DFT results

silicon carbide (SiC) (P3̄m1), neutral vacancy on the Si sublattice
functional: r²SCAN
change in net magnetic moment per vacancy: 0.44 μ_B

Sn₃CdAg₂Se₂S₆ (R3̄m)
functional: r²SCAN+rVV10
calculated bandgap energy: 0.74 eV

calcium scandium oxide (Ca₉Sc₂O₁₂) (C2/m), (0 1 0) slab
functional: r²SCAN
γ_surf: 1.58 J m⁻²

copper beryllium indium telluride (CuBe₂InTe₄) (I4̄)
functional: r²SCAN+rVV10
volume: 25.8 A^3/atom

bismuth copper bromide (BiCuBr₄) (P4₁22), (1 1 0) slab
functional: r²SCAN
γ_surf: 0.12 J m⁻²

bismuth oxysulfide (Bi₂O₂S) (Pnnm)
functional: r²SCAN
high-frequency dielectric constant ε∞ (r2SCAN): 9.21

CrSn4O11 (P-1), (001) surface
functional: band alignment in G0W0 (on r²SCAN's bands)
E_vac − E_VBM (G0W0, lowest-energy surface): 9.71 eV
G0W0 electron affinity: 5.85 eV

CsAsSeS₅ (P2₁/m)
functional: r²SCAN+rVV10
E_form: -0.38 eV per atom

Nb-Zn-Al compound NbZnAl₂ (P4/mmm)
functional: r²SCAN
bulk modulus: 135 GPa

thallium magnesium zinc telluride (TlMg₃Zn₈Te₁₂) (P1), (1 1̄ 0) slab
functional: r²SCAN
γ_surf: 0.27 J m⁻²

Al₈C₃N₄ (Cm)
functional: r²SCANh
calculated minimum direct band gap: 3.10 eV
D_calc: 3.15 g/cm³
energy above the convex hull of competing phases: 51 meV/atom
measured: Al8C3N4 (R-3m): density = 3.05 g/cm³

La-Pt-Hg compound LaPt₄Hg (F4̄3m), (2 1 0) slab
functional: r²SCAN
γ_surf: 1.54 J m⁻²

Ni3Ge2Si (Pmmn)
functional: r²SCAN
magnetic moment: 0.00 μB per atom

Li-Ti-Ir compound LiTi₂Ir (P4/nmm)
functional: PBEsol
E_form: -0.34 eV per atom

Sn₂Cu₂Ir₃Hf₃Sc₂Sb₃ (P3m1)
functional: HSE06
calculated bandgap energy: 0.00 eV

Ta11Pd20Hg8 (Immm)
functional: r²SCAN+rVV10
D_calc: 14.21 g/cm³
energy above the convex hull of competing phases: 49 meV/atom
atomization energy per atom: 5.10 eV per atom
electronic density of states at the Fermi level N(EF): 0.53 per eV per atom

TiGe₂Si₉N₁₆ (Pm)
functional: r²SCAN
magnetic moment: 0.00 μB per atom

rubidium hafnium nitride (RbHf₄N₅) (P6̄m2)
functional: r²SCAN
bulk modulus: 171 GPa

Ca₄SiTe₂ (Pnma), (1 0 1) slab
functional: r²SCAN
γ_surf: 0.43 J m⁻²

indium monosulfide (InS) (P6₃/mmc)
functional: HSE06
calculated bandgap energy: 1.70 eV
measured: InS (orthorhombic, Pnnm): band gap = 1.9 eV

barium borate (BaB₂O₄) (Pbcn)
functional: HSE06
calculated bandgap energy: 6.46 eV
measured: BaB2O4 (R3c): optical gap = 6.43 eV

sodium zinc sulfide (Na₄Zn₃S₅) (Pnma)
functional: HSE06
calculated bandgap energy: 3.21 eV

lithium manganese palladium sulfide (LiMnPd₁₄S₁₆) (C2)
functional: r²SCAN
volume: 17.6 A^3/atom

titanium ruthenium aluminum silicide (Ti₃Ru₆AlSi₂) (Fddd), (0 1 0) slab
functional: r²SCAN
γ_surf: 2.63 J m⁻²

barium ruthenium hydride (Ba₂RuH₆) (Fm3̄m)
functional: r²SCAN+rVV10
shear modulus G: 23 GPa
E: 59 GPa

CaNiP2O7 (P21/c)
functional: r²SCAN+U
calculated bandgap energy: 3.81 eV

AlTi4N3 (P63/mmc)
functional: r²SCAN
D_calc: 4.81 g/cm³
energy above the convex hull of competing phases: -23 meV/atom
atomization energy per atom: 6.23 eV per atom
electronic density of states at the Fermi level N(EF): 0.15 per eV per atom
measured: density = 4.7 g/cm³ (413 MAX phase)

Ti4VN5 (C2/m), interstitial H
functional: r²SCAN
Eb of one added H atom: -2.43 eV
effective volume of one added hydrogen atom: 4.1 Å3
change in total cell magnetisation on addition of one hydrogen atom: 0.06 μ_B

rhodium tin telluride (Rh₂SnTe) (P2₁/m), (0 0 1) slab
functional: r²SCAN
remark: on (001), next to Rh
r2SCAN activation energy for dissociation of adsorbed H₂: 0.14 eV
transition-state (TS) energy for H₂ splitting at the r2SCAN level: -0.21 eV
H₂ dissociated-state energy with the fragments next to each other (r2SCAN meta-GGA): -0.23 eV

LiCo2Ni6Ga9As2 (P2/m), (010) surface
functional: r²SCAN
remark: on the LiCo2As2 side of (010), O next to Co and Li, H to As
r²SCAN barrier height Eb for dissociative chemisorption of gaseous H₂O: 0.02 eV
r2SCAN activation energy for dissociation of adsorbed H₂O: 0.72 eV
transition-state (TS) energy for H₂O splitting at the r2SCAN level: 0.02 eV
H₂O dissociated-state energy with the fragments next to each other (r2SCAN meta-GGA): -0.09 eV

sodium strontium ruthenium silicide (NaSr₂Ru₂Si₂) (I4/mmm)
functional: r²SCAN
area-weighted mean surface energy from the Wulff construction: 0.57 J m⁻²
dominant facet family's share of the equilibrium crystal shape (ECS) area: 58 %
flatness of the Wulff polyhedron: 3.8
crystal elongation from the Wulff construction: 1
Wulff crystal sphericity: 0.71
energy of formation for a particle 5 nanometres in size: -0.407 eV per atom

palladium boride (Pd₉B) (P3̄1m), (0001) slab, slab: large
functional: r²SCAN
H adsorption energy (r2SCAN): -0.77 eV
O adsorption energy (r2SCAN): 0.91 eV
E_ads(H) − E_ads(O) (r2SCAN): -1.68 eV